With r2SCAN, we obtain for LaLuCu₂O₆ in R32, No. 155 (at 8 GPa) a V/N of 11 Å³ per atom.
Calculations on W2Co3PtNi2 in Pmm2 (-0.75% uniaxial strain along [001]) with r2SCAN yield a V/N of 12 Å³ per atom.
With r2SCAN, we obtain for KAsZr₂O₆ in Amm2, No. 38 (at 6 GPa) a V/N of 14 Å³ per atom.
Calculations on ordered Mg₀.₂₅Cd₀.₇₅Se₀.₇₅Te₀.₂₅ in Amm2, No. 38 with r2SCAN yield a V/N of 30 Å³ per atom.
Calculations on ordered Ag₂Si₀.₅Ge₀.₅S₃ in P1, No. 1 with AM05 yield a V/N of 21 Å³ per atom.
With r2SCAN+D3(BJ)-ATM, we obtain for C₂₈H₁₂F₄N₄O₂S₂ in P1̄, No. 2 (at 2 GPa) a V/N of 10 Å³ per atom. As measured, C28H12F4N4O2S2 (P-1) at ambient pressure has a volume of 11.58 Å³/atom (298 K, diffraction).
With r2SCAN, we obtain for In₅AlP₃Sb₃ in Amm2, No. 38 (+0.8% uniaxial strain along [010]) a V/N of 24 Å³ per atom.
With SevenNet-l3i5 (machine-learned potential), we obtain for CaPd₃Si₂ in P6/mmm, No. 191 a V/N of 17 Å³ per atom.
With HSE06, we obtain for LaCuO₃ in Pm3̄m, No. 221 (at 8 GPa) a V/N of 11 Å³ per atom. When LaCuO3 (P4/mmm) at ambient pressure is measured, the volume is 11.59 Å³/atom (diffraction).
Calculations on As4Te3S3 in Cm (-1.2% biaxial strain in the (001) plane) with r2SCAN+D3(BJ) yield a V/N of 25 Å³ per atom.
With r2SCAN, we obtain for Ti₃Mo₂Al in P4/mmm, No. 123 (at 4 GPa) a V/N of 16 Å³ per atom.
With MACE-MPA-0 (machine-learned potential), we obtain for Mg2TaN3 in C2/c (+0.75% uniaxial strain along [010]) a V/N of 12 Å³ per atom.
Calculations on HgSb₂SeSCl₂ in Cm, No. 8 with LDA (remark: doubtful: it relaxed to a cell whose proportions differ from the given one's by over 8%) yield a V/N of 25 Å³ per atom.
Calculations on BaSrAu₃Pb₄As in Pmm2, No. 25 with HSE06 yield a V/N of 29 Å³ per atom.
With MACE-MPA-0 (machine-learned potential), we obtain for Y₅Ti₃Sb₈ in R3̄m, No. 166 a V/N of 27 Å³ per atom.
With HSE06, we obtain for GeSe₂ in I4̄2d, No. 122 (at 8 GPa) a V/N of 22 Å³ per atom.